Computed values

With PBEsol, quasi-harmonic to first order, we obtain for CNTi2 (R-3m) a mean linear thermal expansivity at 300 K calculated with the PBEsol functional of 6.4 ppm/K, an average αL (PBEsol, 300–1000 K) of 8.1 ppm/K and a thermodynamic Gruneisen parameter γth from PBEsol at T = 300 K of 1.74. Experimentally, TiC0.5N0.5 (alloy, Fm-3m) has a linear thermal expansion coefficient of 8.8 10⁻⁶/K (298 to 1273 K, high-temperature powder XRD).